Computed values

At the v2-sregTM level, the (110) AuPt₂Fe surface in P4/mmm (3.9 Å thin film) shows a density of states N(E) averaged over approximately EF ± 0.2 eV of 0.775 states/eV per atom, a spin polarization ratio near the Fermi energy of -48.46 % and a max. atomic spin moment ms of 3.249 Bohr magnetons.
At the DFT-r2SCAN level, the (100) GaSrN surface in P4/nmm (9.4 Å thin film) shows a density of states N(E) averaged over approximately EF ± 0.2 eV of 0.246 states/eV per atom.
According to DFT-HSE06, the (001) BiIn₂Te surface in Cmcm (9.2 Å thin film) has a density of states N(E) averaged over approximately EF ± 0.2 eV of 0.233 states/eV per atom.
According to rVV10, titanium monotelluride in P4/nmm has a density of states N(E) averaged over approximately EF ± 0.2 eV of 0.827 states/eV per atom and an average Fermi velocity of 1.987 10⁵ m/s.
At the DFT-PBEsol level, the (101̄0) Ni₂CoRu surface in R3̄m (4.4 Å thin film) shows a density of states N(E) averaged over approximately EF ± 0.2 eV of 1.800 states/eV per atom, a spin polarization ratio near the Fermi energy of -32.02 % and a max. atomic spin moment ms of 1.884 Bohr magnetons.
At the DFT-PBEsol level, the (101̄0) InPdLa surface in P6̄2m (19.7 Å thin film) shows a density of states N(E) averaged over approximately EF ± 0.2 eV of 0.812 states/eV per atom.
At the r²SCAN+rVV10 level, the (010) AlMnB surface in C2/m (8.7 Å thin film) shows a density of states N(E) averaged over approximately EF ± 0.2 eV of 0.309 states/eV per atom, a spin polarization ratio near the Fermi energy of -32.35 % and a max. atomic spin moment ms of 2.859 Bohr magnetons.
According to v2-sregTM, IrRuCaSi₂ in I4̄m2 has a density of states N(E) averaged over approximately EF ± 0.2 eV of 0.484 states/eV per atom.
According to MGGAC, the (110) Au₆PdMg surface in Fmmm (11.7 Å thin film) has a density of states N(E) averaged over approximately EF ± 0.2 eV of 0.326 states/eV per atom.
According to optPBE-vdW, D019 Fe3Ge in P63/mmc has a density of states N(E) averaged over approximately EF ± 0.2 eV of 0.705 states/eV per atom, a spin polarization ratio near the Fermi energy of -26.97 % and a max. atomic spin moment ms of 2.081 Bohr magnetons. Measurements on it find an ordered moment of 2 μB (hexagonal kagome, Mn3Sn type, for Fe).
According to r²SCAN+D3(BJ)-ATM, the (10-10) surface of Mg3RhAg2 in P-3m1 (11.8 Å film) has a density of states N(E) averaged over approximately EF ± 0.2 eV of 0.369 states/eV per atom.
According to r²SCAN+rVV10+SOC, the (001) Al₆CuRh₅ surface in Immm (6.4 Å thin film) (remark: doubtful) has a density of states N(E) averaged over approximately EF ± 0.2 eV of 0.310 states/eV per atom.
At the r²SCAN+SOC level, the (101̄0) Al₃IrNb₂ surface in P6₃/mmc (4.5 Å thin film) (remark: doubtful) shows a density of states N(E) averaged over approximately EF ± 0.2 eV of 1.026 states/eV per atom.
According to DFT (LDA), the (110) Nb₂Hf₃C₃N₂ surface in I4/mmm (9.0 Å thin film) has a density of states N(E) averaged over approximately EF ± 0.2 eV of 0.287 states/eV per atom.
According to r²SCAN+SOC, BiPt₂Y₂ in P4/mbm (remark: doubtful) has a density of states N(E) averaged over approximately EF ± 0.2 eV of 0.419 states/eV per atom.
At the HSEsol level, the (001) AuNb₄ surface in C2/m (21.7 Å thin film) shows a density of states N(E) averaged over approximately EF ± 0.2 eV of 0.689 states/eV per atom.